{"compound": "W3MoS8", "space_group": "P-6m2", "system": "-4.5% biaxial strain in the (0001) plane, other dimensions held", "method": "PBE0@PBE", "calculated VBM–CBM gap [eV]": 1.96, "expt.": "Mo0.25W0.75S2 (alloy, P63/mmc): band gap 2.27 eV (1 layer, 300 K, scanning tunnelling spectroscopy)"}
{"compound": "Sc5In2N7 (scandium indium nitride)", "space_group": "#139", "method": "r²SCAN", "calculated VBM–CBM gap [eV]": 0.65}
{"compound": "intermetallic In2Ag3Bi2", "space_group": "#12", "method": "r²SCAN", "calculated VBM–CBM gap [eV]": 0.00}
{"compound": "HfZrO4", "space_group": "Pc", "system": "+2% uniaxial strain along [010], other dimensions held", "method": "r²SCAN", "calculated VBM–CBM gap [eV]": 4.36}
{"compound": "YScAlN3 (yttrium scandium aluminum nitride)", "space_group": "#12", "method": "PW91", "calculated VBM–CBM gap [eV]": 0.44}
{"compound": "K2CuCl4", "space_group": "P4/mmm", "method": "HSE06", "remark": "not the ground state", "calculated VBM–CBM gap [eV]": 2.41}
{"compound": "Na2MgGeO4", "space_group": "C2/m", "method": "PBE", "calculated VBM–CBM gap [eV]": 2.82}
{"compound": "Cd3SSe2", "space_group": "R3", "system": "+2% biaxial strain in the (0001) plane", "method": "GLLB-SC", "calculated VBM–CBM gap [eV]": 1.64}
{"compound": "NbScN2O", "space_group": "#65", "system": "uniaxially strained by +2% along [010], zero transverse strain", "method": "HSEsol", "calculated VBM–CBM gap [eV]": 2.19}
{"compound": "AlIn3B2N6", "space_group": "#8", "system": "pressure: 5 GPa", "method": "r²SCAN", "calculated VBM–CBM gap [eV]": 1.04}
{"compound": "Sr2BaP2O8", "space_group": "#166", "system": "(0001) plane strained biaxially by +4.5%", "method": "PBE", "calculated VBM–CBM gap [eV]": 4.82}
{"compound": "Li4ZnCd3As4", "space_group": "P-43m", "method": "r²SCAN", "calculated VBM–CBM gap [eV]": 0.47}
{"compound": "InAl2Sb3 (indium aluminum antimonide)", "space_group": "#119", "method": "PBEsol", "calculated VBM–CBM gap [eV]": 0.77}
{"compound": "Co3Hf3Ge2Si", "space_group": "#189", "method": "PBEsol", "calculated VBM–CBM gap [eV]": 0.00}
{"compound": "monoclinic HfO2", "space_group": "P21/c", "system": "-0.75% biaxial strain in the (001) plane", "method": "HSE06@PBE", "calculated VBM–CBM gap [eV]": 5.91, "expt.": "unstrained HfO2 (monoclinic, P21/c): band gap 5.8 eV"}
{"compound": "SrMgCl4 (strontium magnesium chloride)", "space_group": "#123", "method": "HSE06@PBE", "calculated VBM–CBM gap [eV]": 4.41}
{"compound": "In6GaAlN8 (indium gallium aluminum nitride)", "space_group": "#156", "method": "revPBE", "calculated VBM–CBM gap [eV]": 0.41}
{"compound": "tetragonal SrTiO3", "space_group": "I4/mcm", "system": "+1% uniaxial strain along [001]", "method": "HSE06+D3(BJ)-ATM", "calculated VBM–CBM gap [eV]": 3.48, "expt.": "unstrained SrTiO3 (perovskite, I4/mcm): band gap 3.26 eV (single crystal, 3 K, optical absorption)"}
{"compound": "Li3CaGaTe4 (lithium calcium gallium telluride)", "space_group": "#215", "method": "PBEsol", "calculated VBM–CBM gap [eV]": 0.61}
{"compound": "intermetallic Co5Mo3", "space_group": "#155", "method": "LDA", "calculated VBM–CBM gap [eV]": 0.00}
{"compound": "Te2As2S", "space_group": "#12", "system": "(100) plane strained biaxially by +1.2%", "method": "PBE0@PBE", "remark": "doubtful: the step to a band edge, which was taken from another method's bands, may not hold here", "calculated VBM–CBM gap [eV]": 1.10}
{"compound": "Ba2AlTaO6 (barium aluminum tantalum oxide)", "space_group": "#123", "system": "(001) plane strained biaxially by -2%", "method": "HSE06@PBE", "calculated VBM–CBM gap [eV]": 2.79}
{"compound": "TiO2 (titanium oxide)", "space_group": "#181", "method": "PBEsol", "calculated VBM–CBM gap [eV]": 3.41, "expt.": "TiO2 (anatase, I41/amd): band gap 3.14 eV (powder, single-beam photoacoustic spectroscopy)"}
{"compound": "MgZn2S2Se", "space_group": "P3m1", "system": "+1.5% biaxial strain in the (0001) plane", "method": "GW (G0W0 from PBEsol)", "calculated VBM–CBM gap [eV]": 2.52}
{"compound": "Cd2SSe", "space_group": "P-4m2", "system": "-1.2% biaxial strain in the (001) plane", "method": "mBJ", "calculated VBM–CBM gap [eV]": 2.10}
{"compound": "MgSnO3", "space_group": "Pm-3m", "method": "GLLB-SC", "calculated VBM–CBM gap [eV]": 3.81, "expt.": "MgSnO3 (phase not stated): optical gap 3.38 eV (film, direct allowed, spray-deposited from 1:1 Mg:Sn solution, annealed at 500 C, Tauc plot)"}
{"compound": "Sn3HfF10 (tin hafnium fluoride)", "space_group": "#47", "method": "HSE06@PBE", "calculated VBM–CBM gap [eV]": 3.34}
{"compound": "CuAu-ordered Ga2PAs", "space_group": "#115", "method": "AM05", "calculated VBM–CBM gap [eV]": 1.05, "expt.": "Ga2PAs (alloy, F-43m): band gap 2.0 eV (300 K)"}
{"compound": "TaZrBaNaO6", "space_group": "#216", "method": "HSE06", "calculated VBM–CBM gap [eV]": 4.25}
{"compound": "Mg5Se4Te", "space_group": "#119", "method": "PBEsol", "calculated VBM–CBM gap [eV]": 1.81}
{"compound": "WMoTe4", "space_group": "P-6m2", "method": "HSE06@PBE", "calculated VBM–CBM gap [eV]": 1.11}
{"compound": "AlGa3O6 (aluminum gallium oxide)", "space_group": "#8", "method": "PBE0@PBE", "calculated VBM–CBM gap [eV]": 5.22, "expt.": "Al0.5Ga1.5O3 (alloy, monoclinic beta, C2/m): band gap 5.15 eV (film, XPS energy loss onset)"}